crystal & space group & case & theory & remark & theoretical smallest direct gap [eV] & experiment \\
\hline
GaBP$_{2}$ & P$\bar{4}$m2 & in the GaBAs$_{2}$ lattice & HSE & - & 1.749 & - \\
In2AlAs3 & Imm2 & - & DFT-LDA & - & 0.288 & - \\
Cd$_{2}$HgS$_{3}$ & Imm2 & - & HSE06@PBE & - & 1.445 & - \\
InGaN$_{2}$ & P$\bar{4}$m2 & - & GW (G₀W₀@PBE) & - & 0.895 & In0.5Ga0.5N (alloy, wurtzite, P63mc): band gap = 1.75 eV (film, 295 K, optical absorption) \\
calcite CaCO3 & R-3c & +1.5% uniaxial strain along [0001] & r²SCAN & - & 5.778 & - \\
InAl3P4 & P-43m & on the lattice of InAl3As4 & rSCAN & - & 2.097 & - \\
ScAlN2 & P3m1 & - & GW (G₀W₀@PBE) & - & 4.545 & - \\
TiSiC2 & P3m1 & - & GGA-PBEsol & - & 1.039 & - \\
MgZnO$_{2}$ & P$\bar{4}$m2 & ε$_{biax}$ = -1% in the (100) plane & PBE0@PBE & - & 4.492 & MgZnO2 (alloy, P63mc): band gap = 4.5 eV (film) \\
gallium(III) arsenide & - & at a pressure of 3 GPa & GW (G₀W₀@PBE) & - & 1.563 & GaAs (zincblende, F-43m) at ambient pressure: band gap = 1.4 eV \\
rock-salt barium telluride & - & ε_[110] = +1.5%, uniaxial & GGA-PBEsol & - & 1.752 & - \\
antifluorite magnesium silicide & - & ε$_{biax}$ = -1.5% in the (001) plane & B3LYP & - & 3.112 & unstrained Mg2Si (Fm-3m): smallest direct gap = 2.17 eV \\
3C-SiC & F-43m & at 15 GPa & GGA-PBEsol & - & 4.523 & SiC (3C, F-43m) at ambient pressure: smallest direct gap = 5.8 eV (X5v-X1c critical point transition, assigned with band calculation, reflectivity) \\
SrGaSnH & P3m1 & in the SrGaGeH lattice & PW91 & doubtful: the gap is so narrow that the bands may be crossed or inverted & 1.189 & - \\
NaNbS$_{2}$ & P6$_{3}$/mmc & ε_[0001] = -1.5%, uniaxial & PBE0@PBE & - & 2.648 & - \\
antifluorite lithium sulphide & Fm$\bar{3}$m & ε$_{biax}$ = -2.4% in the (111) plane & GW (G₀W₀@PBE) & - & 6.173 & - \\
HgZnSe$_{2}$ & P3m1 & in the HgZnS$_{2}$ lattice & HSE & - & 1.190 & - \\
BeZnS$_{2}$ & P$\bar{4}$m2 & ε_[100] = +0.5%, uniaxial & r2SCAN0 & - & 5.109 & - \\
rhombohedral aluminium fluoride & - & +3% (0001) biaxial strain, out-of-plane dimension fixed & PBE0@PBE & - & 10.73 & unstrained AlF3 (R-3c): band gap = 11.0 eV (approximate value) \\
PbFI & P4/nmm & - & rev-vdW-DF2 & - & 1.794 & - \\
AlBN2 & R3m & -1.5% biaxial strain in the (0001) plane & MS2 & - & 4.047 & - \\
In3GaP4 & P-4m2 & - & GGA-PBEsol & - & 0.705 & In0.75Ga0.25P (P63mc): band gap = 1.6 eV (nanostructure, 10 K, photoluminescence assigned to band-to-band emission) \\
BaAlSiH & P3m1 & -2.4% uniaxial strain along [0001], other dimensions held & PBE0@PBE & - & 2.317 & - \\
strontium nitride hydride & R$\bar{3}$m & ε_[11$\bar{2}$0] = +2.4%, uniaxial & GGA-PBE & - & 1.823 & - \\
PbSb2O6-type calcium metaantimonate & P$\bar{3}$1m & - & GGA-PBE & - & 2.946 & - \\
Sc$_{2}$GaN$_{3}$ & I4/mmm & - & GGA-PBEsol & - & 0.406 & - \\
AlBAs$_{2}$ & P$\bar{4}$m2 & - & HSE06@PBE & - & 1.385 & - \\
magnesium germanium nitride & R$\bar{3}$m & - & GGA-PBEsol & - & 2.820 & MgGeN2 (Pna21): band gap = 4.28 eV (film, optical transmittance) \\
sphalerite-type cadmium selenide & - & ε$_{biax}$ = -1.6% in the (001) plane & HSE06@PBE & - & 1.349 & unstrained CdSe (zincblende, F-43m): band gap = 1.67 eV \\
half-Heusler LiMgP & F-43m & - & GW (G₀W₀@PBE) & - & 3.482 & - \\
α-LiFeO2-type lithium indium oxide & - & - & GLLB-SC & - & 4.505 & - \\
AlB$_{2}$N$_{3}$ & I$\bar{4}$m2 & ε$_{biax}$ = +0.8% in the (001) plane & PBE0@PBE & - & 5.604 & - \\